First-principles data

Within TPSS, RbKCaH4 (I4mm) (remark: doubtful: it includes the strain energy of another functional's geometry) is found to have a formation energy of -0.37 eV per atom.
Nb3Ge2 (P4/mbm) was studied in HSE (remark: doubtful: it includes the strain energy of another functional's geometry), where its formation energy equals -0.56 eV per atom.
Within vdW-DF3-opt2, Rb2NaHgF6 (I4/m) (remark: doubtful: it includes the strain energy of another functional's geometry) is found to have a formation energy of -2.29 eV per atom.
Within GGA-PBEsol, BaAgBiSe3 (P2_1/m) is found to have a formation energy of -0.89 eV per atom.
IrIn5 (I4/mcm) was studied in BEEF-vdW (remark: doubtful: it includes the strain energy of another functional's geometry), where its formation energy equals -0.03 eV per atom.
Within HSE, Sc2NbZn (P4/mmm) (remark: doubtful: it includes the strain energy of another functional's geometry) is found to have a formation energy of -0.11 eV per atom.
KAuSe (Cmcm) was studied in PET-OMAD-S (machine-learned potential), where its formation energy equals -0.66 eV per atom.
Within r²SCAN, Fe3CoNi2Ge3 (Amm2) is found to have a formation energy of -0.05 eV per atom.
Within GGA-PBEsol, Co5Pd2 (C2/m) is found to have a formation energy of 0.06 eV per atom.
Within BLYP, Pt3Pd2Zn4 (P-3m1) (remark: doubtful: it includes the strain energy of another functional's geometry) is found to have a formation energy of -0.45 eV per atom.
Within HSE, ordered PbS0.4Se0.6 (Immm) is found to have a formation energy of -0.59 eV per atom.
MgYPdAu (F-43m) was studied in r²SCAN, where its formation energy equals -0.80 eV per atom.
Within PET-OMat-S (machine-learned potential), TiNiCu2 (P4/nmm) is found to have a formation energy of -0.20 eV per atom.
Within GGA-PBEsol, MoO3 (Cc) is found to have a formation energy of -2.01 eV per atom. As measured, MoO3 (Pnma) has a formation enthalpy of -744.5 kJ/mol (powder, combustion calorimetry).
Within SevenNet-l3i5 (machine-learned potential), Ti4Fe5Al (P4/mmm) is found to have a formation energy of -0.50 eV per atom.
Zr4PtCu (I422) was studied in GGA-PBEsol, where its formation energy equals -0.47 eV per atom.
Within PET-MAD-S 1.6 (machine-learned potential), CuCN2 (Cmcm) (remark: doubtful: it includes the strain energy of another functional's geometry) is found to have a formation energy of 0.27 eV per atom.
Mg2Zn4Se2S3Te (Cm) was studied in MACE-MPA-0 (machine-learned potential), where its formation energy equals -0.88 eV per atom.
Y4Ni6TlInGe8 (I-42m) was studied in r²SCAN+rVV10, where its formation energy equals -0.58 eV per atom.
Within WC, Cd4Sn3GeAs8 (I-4m2) (remark: doubtful: it includes the strain energy of another functional's geometry) is found to have a formation energy of -0.02 eV per atom.
Within r²SCAN, NiAu2Sn4 (C2/m) is found to have a formation energy of -0.15 eV per atom.
Ti3VCN3 (R3m) was studied in r²SCAN, where its formation energy equals -1.58 eV per atom.
Within r²SCAN+D3(BJ)-ATM, a sheet of GeAsSe (C2/m) (1L) is found to have a formation energy of -0.06 eV per atom.
Within MS0, La5YAg4 (P4/mmm) (remark: doubtful: it includes the strain energy of another functional's geometry) is found to have a formation energy of -0.24 eV per atom.